We ran HISS on C24H12 (P2_1/c) (under 2 GPa) and found that its calculated bandgap energy is 2.92 eV. Experimentally, C24H12 (P21/c) has an optical gap of 2.8 eV (film, 100 nm, electron energy-loss spectroscopy).
When C6H16O4P2 (P-1) (under 2 GPa) is calculated with optPBE-vdW, the calculated bandgap energy is 3.48 eV.
We ran rev-vdW-DF2 on ZrSn2Te6 (P-3m1) (remark: doubtful: two programs disagree under rev-vdW-DF2) and found that its calculated bandgap energy is 0.00 eV.
We ran OFR2 on Ca2Pd3O5 (calcium palladium oxide) (Cmmm) (under 15 GPa) and found that its calculated bandgap energy is 0.00 eV.
We ran HSE06 on Cs2Rb2KCuAs2 (R-3m) (on the lattice of Cs2Rb2KCuSb2) and found that its calculated bandgap energy is 0.64 eV.
We ran r2SCAN on CaNb2S6 (C2/m) (-1% uniaxial strain along [100]) and found that its calculated bandgap energy is 1.21 eV.
We ran CAM-B3LYP on BeHgZn2S4 (beryllium mercury zinc sulfide) (R3m) and found that its calculated bandgap energy is 5.28 eV.
When Ti3HfCN3 (P4/mmm) (under uniaxial strain of +4.5% in the [110] direction, other dimensions fixed) is calculated with HSE06, the calculated bandgap energy is 0.00 eV.
When stannite-type Cu2HgSnS4 (-3% (001) biaxial strain, out-of-plane dimension fixed) is calculated with HSE06, the calculated bandgap energy is 0.93 eV. When unstrained Cu2HgSnS4 (I-42m) is measured, the band gap is 0.83 eV (powder, UV/Vis/NIR diffuse reflectance).
We ran MS1 on Hf2BiSb3 (Fmm2) and found that its calculated bandgap energy is 0.00 eV.
We ran TPSSh on LaY3Hf4O14 (R-3m) (-1.5% biaxial strain in the (0001) plane, other dimensions held) and found that its calculated bandgap energy is 4.58 eV.
When CaPd4O8 (R-3m) (on the lattice of BaPd4O8) is calculated with v2-sregTM, the calculated bandgap energy is 0.00 eV.
When Mn5C2 (manganese carbide) (C2/c) is calculated with HSE06, the calculated bandgap energy is 0.00 eV.
We ran PBEsol+SOC on PuS (P63/mmc) (started as wurtzite) and found that its calculated bandgap energy is 0.00 eV. In the lab, PuS (Fm-3m) shows a band gap of 0.24 eV.
We ran HSE06 on MgCd2SnO4 (magnesium cadmium tin oxide) (Imm2) and found that its calculated bandgap energy is 0.54 eV.
We ran rSCAN on beta-tridymite SiO2 (P6_3/mmc) and found that its calculated bandgap energy is 5.99 eV. Experimentally, SiO2 (amorphous, fused silica) has a band gap of 8.7 eV.
We ran r2SCAN+SOC on Sc2SbS (R-3m) (constrained to the Sc2BiS lattice) and found that its calculated bandgap energy is 0.00 eV.
When SbNiO3 (Pnma) is calculated with r2SCAN (remark: not the ground state), the calculated bandgap energy is 0.00 eV.
We ran PBEsol+DMFT on BaRhSO6 (P312) (+1.5% [0001]/[11-20] shear strain) (remark: doubtful: the cells may differ in a second way, such as a distortion that only some of them made, so their differences needn't come from the stated change) and found that its calculated bandgap energy is 0.31 eV.
When MgScAl6 (P4/mmm) (+0.5% biaxial strain in the (001) plane) is calculated with PBEsol, the calculated bandgap energy is 0.00 eV.
We ran PBEsol on Ta2VW3 (P4/mmm) and found that its calculated bandgap energy is 0.00 eV.
When Hf2Ti3N5 (hafnium titanium nitride) (I4/mmm) is calculated with SCAN, the calculated bandgap energy is 0.00 eV.
We ran HSE06 on GeSiC2 (R3m) (under 4.5 GPa) and found that its calculated bandgap energy is 0.00 eV.
When AlMo intermetallic (C2/m) is calculated with PBEsol+SOC, the calculated bandgap energy is 0.00 eV.